Calculated properties

We ran the study of doping limits (r2SCAN, against HSE06's band edges) on InAl3N4 (Pm) and found that its E_F − E_V at the p-type doping limit is -0.30 eV, its n-type pinning energy below the CBM is -0.41 eV and its max(n-type doping limit below CBM, p-type doping limit above VBM) is -0.30 eV.
We ran r2SCAN+rVV10 on PbCuAsS3 (Pmn2_1) and found that its volume is 22 Å3/atom. In experiments on PbCuAsS3 (Pmn21), the volume is 22.49 Å³/atom (diffraction).
We ran PBEsol on Si: the Si(001) surface with 1 B, 2 Cl and 3 Si added, structure d09734 and found that its total energy change from the initial state is 0.00 eV.
When the (100) surface of SrPdP (P21/c) is calculated with r2SCAN, the specific surface energy is 0.7 J/m².
When ThIrSi (I4_1md) is calculated with r2SCAN, the volume is 21 Å3/atom.
We ran PBE on L10 PtZn and found that its volume is 15 Å3/atom. Experimentally, it has a volume of 14.40 Å³/atom (diffraction).
When ThCr2Si2-type BaRh2As2 (I4/mmm) is calculated with r2SCAN+rVV10, the crystallographic density D_x is 7.77 g/cc, the decomposition energy (negative if stable) is -100 meV/atom, the atomisation energy per atom is 4.94 eV per atom and the total density of states (TDOS) at E_F is 0.62 per eV per atom.
We ran r2SCAN on KBi2CuS4 (Cmc21) and found that its formation energy per atom is -0.6 eV per atom.